AgGa3As2Se2 (#115), -1.2% biaxial strain in the (110) plane by hybrid DFT (HSE06) -> minimum optical phonon frequency ω_min at the Γ point (imaginary modes negative) 35.15 cm^-1
Sc2RuZn2 (#139) by r2SCAN+D3(BJ) (remark: doubtful: it includes the strain energy of another functional's geometry) -> formation energy from the elements -0.48 eV/atom
Y6C2NO3 (#12), at 4 GPa by SevenNet-0 (machine-learned potential) (remark: without LO-TO splitting) -> ω_max(Γ) 489 cm^-1
KZn2BS3Cl2 (#155) by r2SCAN+D3(BJ)-ATM -> theoretical band gap 3.42 eV
In4NP3 (P3m1) by B1WC (remark: doubtful: the k-mesh, or the interpolation on it, may be too coarse) -> theoretical min. direct gap 0.345 eV
α-GeTe by hybrid DFT (HSE06) -> minimum optical phonon frequency ω_min at the Γ point (imaginary modes negative) 107.2 cm^-1
LuScGe2 (Amm2) by AM05 -> atomic volume 19.6 Å³/atom
ScTiP2 (#141) by PET-OMAD-S (machine-learned potential) -> formation energy from the elements -1.35 eV/atom
AlB2As3 (P3m1) by DFT (LDA) -> atomic volume 16.1 Å³/atom
villiaumite (NaF) by PBEsol+D3(BJ) -> atomic volume 11.8 Å³/atom [experimental value: volume 12.44 Å³/atom (303 K, diffraction)]
B2 MoAl by TM -> formation energy from the elements 0.11 eV/atom
Pt5Li (#123) by DFT (r2SCAN) -> mass per unit volume 18.46 g cm⁻³, mean nearest-neighbour distance 2.709 Å, lattice parameter a 2.744 Å, lattice parameter c 11.74 Å, average distance from the Pt site to its 12 nearest neighbors 2.763 Å
ordered CdS0.25Se0.5Te0.25 (#115), at 2 GPa by hybrid DFT (HSE06) -> minimum optical phonon frequency ω_min at the Γ point (imaginary modes negative) 31.17 cm^-1
NbTaGe (#69) by hybrid DFT (HSE06) -> N(E) within ~0.4 eV of E_F 0.418 states/eV per atom
NbPdPt (Imm2), on the lattice of NbCoPd by WC -> N(E) within ~0.2 eV of E_F 0.589 states/eV per atom, average v_F 4.248 10⁵ m/s
Rb2YScSeS3 (#6) by DFT (r2SCAN) -> harmonic mean of the directional hole effective masses 0.539 mₑ, maximum phonon frequency at Γ (simulation cell) 290.3 cm^-1, mixing energy relative to Rb2YScSe4 and Rb2YScS4 in the P2/m structure 1.611 meV per atom
LaAgOSe (#129) by DFT-PBEsol -> theoretical min. direct gap 1.204 eV
Cu6SnTeSe4S4 (Imm2) by r2SCAN+rVV10 -> formation energy from the elements -0.18 eV/atom
ordered InBr2I0.5Cl0.5 (#8) by DD-r2SCANH -> theoretical band gap 4.61 eV
Ga3NAs2 (I-4m2) by PET-OMat-S+D3(BJ) (machine-learned potential) -> atomic volume 18.5 Å³/atom
Ba3In2As3P (#5), at 4 GPa by PET-OMat-S (machine-learned potential) -> minimum optical phonon frequency ω_min at the Γ point (imaginary modes negative) 43.76 cm^-1
Zr2VSi2 (#127), on the lattice of Nb2VSi2 by hybrid DFT (HSE06) -> theoretical band gap 0.00 eV
TaWRu4Pt2 (#12) by DFT (r2SCAN) -> average distance from the Pt site to its 12 nearest neighbors 2.742 Å
Y3IrNi2 (#123) by MACE-MPA-0 (machine-learned potential) -> minimum optical phonon frequency ω_min at the Γ point (imaginary modes negative) 51.45 cm^-1
GaGeSb2 (R-3m) by hybrid DFT (HSE06) -> theoretical band gap 0.00 eV
SrCuSeF (P4/nmm), +2% uniaxial strain along [110], other dimensions held by hybrid DFT (HSE06) (remark: without LO-TO splitting) -> ω_max(Γ) 293 cm^-1
Li5HF4 (#166) by DFT-PBEsol -> formation energy from the elements -2.45 eV/atom
Cu4ZrS4 (I-42m), -1.6% biaxial strain in the (110) plane by r2SCAN+D3(BJ) -> atomic volume 17.6 Å³/atom
Mg2AgGaTe4 (#121) by DFT (LDA) -> average electron effective mass 0.12 mₑ
Ag2GaBSSe3 (#1), +2% biaxial strain in the (001) plane by r2SCAN+D3(BJ)-ATM -> static dielectric constant 10.7
PtCu (Pm-3m) by BEEF-vdW -> N(E) within ~0.2 eV of E_F 1.303 states/eV per atom, average v_F 2.831 10⁵ m/s
W2Nb (#63), +2.4% biaxial strain in the (100) plane, other dimensions held by DFT-PBEsol (remark: without LO-TO splitting) -> ω_max(Γ) 235 cm^-1